DFT results

[r2SCAN] Nb2Ni (C2/m): density of electronic states g(E) within roughly 0.4 eV on either side of the Fermi level = 0.824 states/eV per atom
[LC-ωPBE] tetragonal perovskite SrHfO3, (110) in-plane biaxial strain of +1.5%: computed band gap = 11.10 eV [expt.: unstrained SrHfO3 (cubic perovskite, Pm-3m): band gap = 6.1 eV]
[r2SCAN] YCu2P2 (P-3m1): ρph(300 K) in the ab plane = 14.11 μΩ cm, ρc (phonon-limited, 300 K) = 15.79 μΩ cm, electron-phonon interaction constant lambda = 0.296, electron mean free path at 300 K = 9.724 nm
[LDA] LaSeCl (Pmmn) (remark: doubtful): harmonic mean of the directional hole effective masses = 0.592 m0
[WC] MgGeN2 (I-42d): computed band gap = 2.66 eV [expt.: MgGeN2 (Pna21): band gap = 4.28 eV (film, optical transmittance)]
[r2SCAN] NiCuSn4 (P4/mmm): atomic volume = 21.1 Å³ per atom
[LDA] CsBr3 (R-3m): atomic volume = 33.1 Å³ per atom
[r2SCAN] HfZr2TiN4 (Cmmm): atomic volume = 11.4 Å³ per atom
[PET-OMAD-S (machine-learned potential)] In2Al5As6Sb (R3m): formation enthalpy = -0.30 eV per atom
[PBEsol] Mg2Zn3STe4 (R3m): atomic volume = 27.8 Å³ per atom
[r²SCAN+rVV10] fergusonite LuTaO4 (C2/c): formation enthalpy = -3.58 eV per atom
[PET-OMAD-S (machine-learned potential)] SrZnSb (P63/mmc): formation enthalpy = -0.61 eV per atom
[PBEsol] AsAlNP (P2221): minimum optical phonon frequency ω_min at the Γ point (imaginary modes negative) = -286.2 cm⁻¹
[PET-MAD-S 1.6+D3(BJ) (machine-learned potential)] Cd2SSe (Pmm2): atomic volume = 26.6 Å³ per atom
[MS-B86bl] Ti2TaSn (Fm-3m): formation enthalpy = -0.24 eV per atom
[PBEsol] Mg2Zn3Te5 (Imm2): atomic volume = 30.0 Å³ per atom
[PBEsol] Pt3IrSi2 (P-4m2): minimum optical phonon frequency ω_min at the Γ point (imaginary modes negative) = 96.24 cm⁻¹, ρph(300 K) in the ab plane = 2.662 μΩ cm, ρc (phonon-limited, 300 K) = 2.845 μΩ cm, electron-phonon interaction constant lambda = 0.095, electron mean free path at 300 K = 64.63 nm
[PBEsol] MoAl2 (Pmmn), lattice fixed to that of TiAl2: density of electronic states g(E) within roughly 0.2 eV on either side of the Fermi level = 0.573 states/eV per atom, Drude plasma energy ħω_p averaged over directions = 4.864 eV, ⟨ρλ⟩ (orientational average) = 12.24 10⁻¹⁶ Ω m²
[PBEsol] In3AlN3Sb (Pmm2): density of electronic states g(E) within roughly 0.2 eV on either side of the Fermi level = 0.155 states/eV per atom, Voigt–Reuss–Hill shear modulus = 34.75 GPa, E_VRH = 93.46 GPa, Poisson's ratio (Voigt–Reuss–Hill average) = 0.345, longitudinal sound velocity vl (polycrystalline) = 4.849 km s⁻¹, polycrystalline transverse sound velocity = 2.359 km s⁻¹
[revTPSS] Zr2TiSiO8 (Imm2) (remark: doubtful: it includes the strain energy of another functional's geometry): formation enthalpy = -3.04 eV per atom
[r2SCAN] TiNbSi2 (Pmc21): resistivity ρ at 300 K = 34.5 μΩ cm
[PBEsol+DMFT] SrLaCo2N2 (P-4m2), on the lattice of SrLaRh2N2: largest long-lived d-shell local moment in the paramagnetic state = 1.455 Bohr magnetons, largest instantaneous d-shell magnetic moment = 1.788 Bohr magnetons
[PBEsol] M-type YTaO4, P = 3 GPa: minimum optical phonon frequency ω_min at the Γ point (imaginary modes negative) = 118.6 cm⁻¹
[PBEsol] Al3NPAs (Imm2), P = 7.5 GPa: minimum optical phonon frequency ω_min at the Γ point (imaginary modes negative) = 81.53 cm⁻¹, average κL at 300 K = 17.82 W/m-K, direction-averaged lattice contribution to the thermal conductivity at 300 K with every element isotopically pure = 17.83 W/m-K
[PBEsol] CdRh2Sn (Fm-3m): atomic volume = 16.1 Å³ per atom
[MS0] GeTe (P63/mmc): atomic volume = 26.1 Å³ per atom [expt.: GeTe (Fm-3m): volume = 27.16 Å³/atom (diffraction)]
[optB88-vdW] LaCuGa2Al (Imm2), lattice fixed to that of LaPtGa2Al: density of electronic states g(E) within roughly 0.2 eV on either side of the Fermi level = 0.282 states/eV per atom
[r2SCAN] Sr2Si3GeO10 (P-1): formation enthalpy = -2.88 eV per atom
[r2SCAN] Cs2SiS3 (C2/m): atomic volume = 33.7 Å³ per atom
[r²SCAN+rVV10] Pb5Sn3 (R3m): formation enthalpy = 0.17 eV per atom
[PBEsol] Mg2ZnO3 (I4/mmm) (remark: doubtful): κph ∥ c at 300 K = 13.38 W/m-K
[LDA] VPtSi (Pnma) (remark: not the ground state; doubtful): formation enthalpy = -0.65 eV per atom